Compound  Space group  Theory  Result  experiment
B2MgO6Sr2  C2/m  HSE06  computed lowest direct bandgap 6.59 eV  optical gap 7.21 eV (single crystal, UV cut-off edge in transmission)
chalcopyrite BeP2Sn  -  HSE06  computed lowest direct bandgap 1.77 eV; computed electronic band gap Eg with SOC included 1.61 eV  -
Mg3Te4Zn  I-42m  HSE06  computed lowest direct bandgap 3.00 eV  -
wolframite-type O4ScTa  -  HSE06  computed lowest direct bandgap 5.83 eV; computed electronic band gap Eg with SOC included 5.82 eV  -